Ba8Sr7MoO4(O2)14 (space group P1, no. 1); r2SCAN meta-GGA; bulk modulus: 59 GPa
In8Te3Se16S (space group I4/m, no. 87); r2SCAN+rVV10; bulk modulus: 26 GPa
Cu2MgSiSe3S (space group Cm, no. 8); r2SCAN+rVV10; bulk modulus: 73 GPa
BaGaN (space group C2/m, no. 12); r2SCAN+rVV10; bulk modulus: 50 GPa
CoPt8 (space group I4/mmm); r2SCAN meta-GGA; bulk modulus: 260 GPa
ScMgIn (space group P63/mmc, no. 194); r2SCAN meta-GGA; bulk modulus: 62 GPa
Bi2SnTe4 (space group R-3m); r2SCAN+rVV10; bulk modulus: 31 GPa; vs experiment: bulk modulus = 35 GPa (synchrotron powder XRD in a diamond anvil cell)
Fe8Ni (space group C2/m, no. 12); r2SCAN meta-GGA; bulk modulus: 186 GPa
Zr3ZnN (space group Cmcm); DFT (PBEsol); bulk modulus: 143 GPa
β-TeO2 (space group Pbca); r2SCAN+D4; bulk modulus: 35 GPa; vs experiment: bulk modulus = 51.3 GPa (orthorhombic)
CsZn4P3 (space group P4/mmm, no. 123); r2SCAN meta-GGA; bulk modulus: 44 GPa
BaPdIn6 (space group P4/mmm); r2SCAN meta-GGA; bulk modulus: 53 GPa
KIn5S8 (space group C2/m, no. 12); r2SCAN meta-GGA; bulk modulus: 43 GPa
ScZr3C2ON (space group Pm, no. 6); r2SCAN meta-GGA; bulk modulus: 220 GPa
LaBi (space group Fm-3m); DFT (PBEsol); bulk modulus: 53 GPa; vs experiment: bulk modulus = 52 GPa (rock salt (B1), powder, high-pressure synchrotron XRD)
SrBePF (space group P4/nmm, no. 129); r2SCAN meta-GGA; bulk modulus: 74 GPa
HfZrO4 (space group P21/c); r2SCAN+rVV10; bulk modulus: 224 GPa
HfZr2Se6 (space group P-3m1); r2SCAN+rVV10; bulk modulus: 35 GPa
LiTi3Rh4 (space group R-3m, no. 166); r2SCAN meta-GGA; bulk modulus: 177 GPa
Ag6ZnAl (space group P-6m2, no. 187); r2SCAN meta-GGA; bulk modulus: 107 GPa
Zr3PbC (space group Pm-3m, no. 221); r2SCAN meta-GGA; bulk modulus: 135 GPa
Ba3RuO7 (space group P4/mbm); r2SCAN meta-GGA; bulk modulus: 84 GPa
MgO2 (space group Pa-3); r2SCAN+rVV10; bulk modulus: 146 GPa
chalcopyrite CuBSe2 (space group I-42d); r2SCAN meta-GGA; bulk modulus: 98 GPa